Calculated properties

| Crystal | Symmetry | System | measured | Method | Remark | Volume [Å³ per atom] |
|---|---|---|---|---|---|---|
| La2InSbTe6 | Cm | - | - | LDA | - | 34.9 |
| BeZn2PbTe4 | P-42m | - | - | TM | - | 30.3 |
| zinc-blende HgSe | F-43m | - | volume 28.07 Å³/atom (diffraction) | PET-MAD-S 1.6 (machine-learned potential) | - | 29.8 |
| Y2ScGaN | P4/mmm | - | - | PBEsol | - | 19.2 |
| Ag2TlInI4 | P2/m | - | - | PBEsol | - | 32.5 |
| TaIrRhZn | I-4m2 | - | - | HSE06 | - | 14.6 |
| YGaF6 | Fm-3m | - | - | HSE06 | - | 16.7 |
| CaRhP | P-6m2 | - | - | LDA | - | 18.6 |
| AgY2Sc | P4/mmm | - | - | MS-B86bl | - | 27.0 |
| In2Ga3BSb6 | Pmm2 | - | - | HSE06 | - | 28.8 |
| Sc6SiGe2Se3 | C2/m | - | - | SG4 | - | 19.9 |
| CaPbSSe | R3m | - | - | PET-OMAD-S (machine-learned potential) | - | 25.6 |
| Cd2Sn3O8 | C2/m | - | - | SevenNet-0 (machine-learned potential) | - | 14.2 |
| Ba2SrSO6 | Fm-3m | - | - | r2SCAN+D3(BJ)-ATM | - | 13.6 |
| Cs2AuCl | P4/mmm | - | - | WC | - | 34.7 |
| Ba2OsBiO6 | R-3 | at 3 GPa | - | AM05 | not the ground state | 14.9 |
| CdO | Fm-3m | - | volume 12.95 Å³/atom (diffraction) | r2SCAN | - | 13.0 |
| RaCaPd2O6 | P3m1 | - | - | PET-MAD-S 1.6 (machine-learned potential) | - | 14.5 |
| Pb4Cd2SnTe7 | R3m | - | - | r2SCAN | - | 32.5 |
| Cd5S4Te | I-4 | - | - | PET-OMat-S+D3(BJ) (machine-learned potential) | - | 26.9 |
| AgGaGeSe4 | I-4 | - | - | vdW-DF-C09 | - | 25.0 |
| Sn3PbSe2Te2 | Fmm2 | - | - | optB86b-vdW | - | 30.7 |
| InGa5PSb5 | P3m1 | - | - | r2SCANh+SOC | - | 28.1 |
| In2Al3GaAs4P2 | Cm | 4 GPa | - | GFN1-xTB (tight binding) | - | 21.8 |
| IrRhIn2 | Fm-3m | - | - | BEEF-vdW | - | 17.4 |
| orthorhombic SrCuO2 | - | - | - | WC | - | 14.0 |
| ScNbFe4 | F-43m | - | - | r2SCAN+rVV10 | - | 13.9 |
| Ni6Au3Zn2Cu | C2/m | - | - | HISS | doubtful: the cell isn't fully relaxed | 13.6 |
| Hg4PbSe4Te | Imm2 | - | - | MACE-MPA-0 (machine-learned potential) | - | 34.2 |
| NbW4Mo | C2/m | - | - | WC | - | 16.0 |
| In2GaP3 | P3m1 | -1.5% biaxial strain in the (0001) plane | - | GFN1-xTB (tight binding) | - | 24.4 |
| MgAg2GeS4 | I-42m | - | - | vdW-DF2 | - | 25.1 |